{"compound": "CdCl2", "space_group": "R-3m", "system": "+1.5% biaxial strain in the (0001) plane", "method": "PET-OMat-S+D3(BJ) (machine-learned potential)", "energy relative to the unstrained cell [meV/atom]": 2.238, "mean in-plane stress, positive in tension [GPa]": 0.924}
{"compound": "TiV2WN4", "space_group": "Pmm2, no. 25", "method": "PET-OMat-S (machine-learned potential)", "lowest optical phonon at the zone centre (negative if imaginary) [cm⁻¹]": 217.9}
{"compound": "CuCd2GaS4", "space_group": "I-42m, no. 121", "method": "PBE", "lattice constant a [Å]": 5.611, "lattice constant c [Å]": 11.39, "density [g/cm³]": 4.504, "mean distance to the nearest neighbour [Å]": 2.390, "shortest distance from S to its first shell of neighbours [Å]": 2.333, "longest distance from S to its first shell of neighbours [Å]": 2.550}
{"compound": "LiNbO3 (lithium metaniobate)", "space_group": "Pna21, no. 33", "method": "MACE-MPA-0+D3(BJ) (machine-learned potential)", "volume [Å³ per atom]": 10.8, "expt.": "LiNbO3 (R3c): volume 10.62 Å³/atom (diffraction)"}
{"compound": "Li2VSe2", "space_group": "P-4m2, no. 115", "system": "FM spin arrangement", "method": "LDA", "volume [Å³ per atom]": 19.4}
{"compound": "4H-carborundum", "system": "uniaxial strain ∥ [0001]: +3%", "method": "EDIP (force field)", "energy relative to the unstrained cell [meV/atom]": 11.63, "uniaxial stress, positive in tension [GPa]": 12.01}
{"compound": "Nb3VCN3", "space_group": "Pmm2, no. 25", "system": "uniaxial strain ∥ [010]: +2%", "method": "PBE", "volume [Å³ per atom]": 10.6}
{"compound": "W3MoO12", "space_group": "Pmm2, no. 25", "system": "uniaxial strain ∥ [010]: +1.2%", "method": "PET-OMAD-S (machine-learned potential)", "volume [Å³ per atom]": 14.0}